Calculated properties

C15 ZrCo2 in #227 by optB88-vdW → local spin moment on Zr 0.00 μB, local spin moment on Co 0.00 μB
sphalerite-type CdSe by LDA → bulk modulus B 58 GPa [lab value: CdSe (wurtzite, P63mc): bulk modulus 53 GPa]
GdC2 in I4/mmm by optB86b-vdW → formation energy from the elements -0.29 eV/atom [lab value: formation enthalpy -25 kcal/mol (298 K)]
Ba2YCu3O7 in Pmmm by r2SCAN, Reuss's bound at 300 K → bulk modulus B 107 GPa [lab value: bulk modulus 72.5 GPa (200 K, bulk YBCO with microcracks)]
monoclinic barium tantalum selenide (Ba3Ta2Se9) in #14 by r2SCAN+rVV10 → cell volume per atom 28.5 Å³/atom [lab value: volume 28.37 Å³/atom (273 K, diffraction)]
L12-ordered CoPt3 by AM05 → bulk modulus B 253 GPa
Sr2Co2O5 in Ima2 by RPBE → unit-cell parameter a 16.536 Å, lattice parameter b 5.535 Å, cell length c 5.449 Å [lab value: a = 15.778, b = 5.574, c = 5.47 Å (diffraction, on the paper's own axes)]
EuIG (Eu3Fe5O12) by HSEsol → calculated band gap 2.79 eV
hexagonal Hg3AsS4Br in #186 by PBEsol → unit-cell parameter a 7.441 Å, cell length c 9.304 Å [lab value: a = 7.43, c = 9.364 Å (hexagonal)]
LiCaAlF6 in P-31c by MS2 → bulk modulus B 74 GPa
SmAlO3 in Pnma by PBEsol (remark: 4f levels left out) → calculated min. direct gap 4.71 eV
Ho-211 (BaHo2CuO5) by PBE+D3 → clamped-ion dielectric permittivity ε(∞) 6.52
orthorhombic rhodium silicide (Rh2Si) in #62 by PBE0 → local spin moment on Rh 0.26 μB
chalcopyrite CuInS2 by HSE06+D3 → Debye temperature θD 284 K [lab value: Debye temperature 273 K (roquesite, extrapolated to 0 K)]
EuIr2Si2 in I4/mmm by PBE+D3 (remark: in its own antiferromagnetic order) → total magnetic moment per atom 0.00 Bohr magnetons per atom
alpha-Mg3Bi2 by PBE+D3 → cell volume per atom 27.1 Å³/atom
cubic nickel chromium oxide (NiCr2O4) in #227 by PBE → unit-cell parameter a 8.333 Å [lab value: a = 8.32 Å (H1_1 (spinel type), diffraction)]
monoclinic lithium vanadium oxide (LiV3O8) in #11 by r2SCAN+D3 → cell volume per atom 11.0 Å³/atom [lab value: volume 11.48 Å³/atom (diffraction)]
orthorhombic EuMnO3 by B3LYP → total magnetic moment per atom 0.40 Bohr magnetons per atom
fluorite CdF2 in Fm-3m by r2SCAN → clamped-ion dielectric permittivity ε(∞) 2.65 [lab value: electronic permittivity 2.4 (fluorite)]
orthorhombic LiGaS2 by B3LYP → unit-cell parameter a 6.641 Å, lattice parameter b 7.944 Å, cell length c 6.323 Å [lab value: a = 6.513, b = 7.863, c = 6.218 Å (orthorhombic Pna21, single crystal, X-ray diffraction, on the paper's own axes)]
L21 Fe2VSn by PBEsol → local spin moment on Fe 1.23 μB
CaMn2O4 in Pbcm by PBEsol → calculated band gap 1.45 eV
Rb3Nb2AsSe11 in Cc by HSE06+D3 → formation energy from the elements -0.83 eV/atom
cubic Sr(NO3)2 in #205 by rVV10 → c33 48.7 GPa, c44 19.2 GPa, c66 19.2 GPa [lab value: C44 14.6 GPa (single crystal, 293 K, ultrasonic)]
yttrium aluminum garnet (Y3Al5O12), single point on the r2SCAN geometry by CAM-B3LYP → calculated min. direct gap 9.59 eV [lab value: optical gap 6.9 eV (295 K, host exciton peak)]
rock-salt NaCl in Fm-3m by r2SCAN → shear modulus (isotropic average) 18.2 GPa, E_iso 45.1 GPa, effective isotropic Poisson ratio 0.239, c11 62.7 GPa, c12 11.9 GPa, c13 11.9 GPa [lab value: shear modulus 14.8 GPa, Young's modulus 39.98 GPa (single crystal), Poisson's ratio 0.248 (treated as isotropic solid), C11 48.6 GPa (NaCl type, single crystal), C12 12.3 GPa (adiabatic)]
rock-salt NaF in Fm-3m by HSE06 → cell volume per atom 12.5 Å³/atom [lab value: volume 12.44 Å³/atom (303 K, diffraction)]
GdB6 in Pm-3m by PBEsol, at 300 K with vibrations, on the crystal relaxed again in that → cell volume per atom 9.9 Å³/atom [lab value: volume 9.93 Å³/atom (diffraction)]
β-AgI in P63mc by SCAN → cell volume per atom 35.0 Å³/atom [lab value: volume 34.03 Å³/atom (diffraction)]
otavite (CdCO3) in #167 by LAK → calculated min. direct gap 4.34 eV
D023 HfAl3 in #139 by PBE+D3 → cell volume per atom 16.6 Å³/atom